DFT results

Q: What does r2SCAN+rVV10 give for RbInOSe (space group Pmc21)?
A: The average volume per atom is 28.4 Å^3/atom.

Task: estimate the DFT-r2SCAN result for Ca₂Ga₃Al (space group #8).
Answer: average volume per atom 21.3 Å^3/atom

Q: What does DFT-r2SCAN give for Ca₂IrZn₃Ge₄ (space group #115)?
A: The average volume per atom is 18.6 Å^3/atom.

Q: What does r2SCAN+rVV10 give for Ba₃TaP₃O (space group #62)?
A: The average volume per atom is 30.0 Å^3/atom.

Task: estimate the r2SCAN+U result for BaSr₇Cu₂Co₆O₂₄ (space group #38).
Answer: average volume per atom 11.4 Å^3/atom

Task: estimate the DFT-r2SCAN result for TbNiIn2 (space group Cmcm).
Answer: average volume per atom 20.6 Å^3/atom

Q: What does r2SCAN+rVV10 give for Rb₂TcCl₅F (space group #107)?
A: The average volume per atom is 25.8 Å^3/atom.

Task: estimate the DFT-r2SCAN result for Y₂RuPtC (space group #123).
Answer: average volume per atom 18.5 Å^3/atom

Q: What does DFT-r2SCAN give for Pd₂PtTe₂ (space group #72)?
A: The average volume per atom is 20.1 Å^3/atom.

Task: estimate the DFT-r2SCAN result for LiY3S4 (space group Pm-3m).
Answer: average volume per atom 20.7 Å^3/atom

Q: What does r2SCAN+rVV10 give for Sr₂Pt₂Bi₃ (space group #12)?
A: The average volume per atom is 27.0 Å^3/atom.

Task: estimate the r2SCAN+U result for PaPuO₄ (space group #166).
Answer: average volume per atom 13.7 Å^3/atom

Task: estimate the r2SCAN+rVV10 result for RhSBr (space group #12).
Answer: average volume per atom 21.2 Å^3/atom

Q: What does DFT-r2SCAN give for Cu₅AgZn₆ (space group #65)?
A: The average volume per atom is 13.0 Å^3/atom.

Task: estimate the DFT-r2SCAN result for PdPt₅Ag₂ (space group #139).
Answer: average volume per atom 15.7 Å^3/atom

Task: estimate the r2SCAN+rVV10 result for Cs₃LiHg₂Cl₉ (space group #164).
Answer: average volume per atom 27.6 Å^3/atom

Q: What does r2SCAN+rVV10 give for Tl₂SnS₃ (space group #2)?
A: The average volume per atom is 28.5 Å^3/atom.
In experiments on Tl2SnS3 (C2/m), the volume is 27.15 Å³/atom (diffraction).

Task: estimate the DFT-r2SCAN result for ZrCo₄Ga (space group #216).
Answer: average volume per atom 13.2 Å^3/atom

Task: estimate the DFT-r2SCAN result for Y₃RhC₄ (space group #71).
Answer: average volume per atom 13.9 Å^3/atom

Task: estimate the DFT-r2SCAN result for Li6NiH8 (space group Fm-3m).
Answer: average volume per atom 8.1 Å^3/atom

Task: estimate the DFT-r2SCAN result for LaIrPdP₂ (space group #129).
Answer: average volume per atom 17.6 Å^3/atom

Task: estimate the DFT-r2SCAN result for Pd4Au4Bi (space group I4/mmm).
Answer: average volume per atom 17.2 Å^3/atom

Q: What does DFT-r2SCAN give for MgScVS₄ (space group #74)?
A: The average volume per atom is 20.4 Å^3/atom.

Q: What does r2SCAN+rVV10 give for C₈H₁₁NO₂S (space group #2)?
A: The average volume per atom is 9.0 Å^3/atom.
Measurements on it find a volume of 9.82 Å³/atom (299 K, diffraction).

Q: What does r2SCAN+rVV10 give for NaLi₂PuCl₈ (space group #2)?
A: The average volume per atom is 25.2 Å^3/atom.

Task: estimate the DFT-r2SCAN result for Zr₂Mn₇ (space group #8).
Answer: average volume per atom 16.2 Å^3/atom

Q: What does DFT-r2SCAN give for Mg₃Rh₂Ga (space group #227)?
A: The average volume per atom is 16.7 Å^3/atom.

Q: What does DFT-r2SCAN give for V₄GaGeN₂ (space group #187)?
A: The average volume per atom is 11.8 Å^3/atom.

Q: What does DFT-r2SCAN give for BaPt₂Cu (space group #160)?
A: The average volume per atom is 23.4 Å^3/atom.

Task: estimate the DFT-r2SCAN result for Eu2Si (space group Pnma).
Answer: average volume per atom 29.2 Å^3/atom
Measurements on it find a volume of 30.87 Å³/atom (diffraction).

Q: What does DFT-r2SCAN give for AgCrHfS₄ (space group #3)?
A: The average volume per atom is 20.5 Å^3/atom.

Q: What does DFT-r2SCAN give for La₂Au₆In (space group #164)?
A: The average volume per atom is 22.7 Å^3/atom.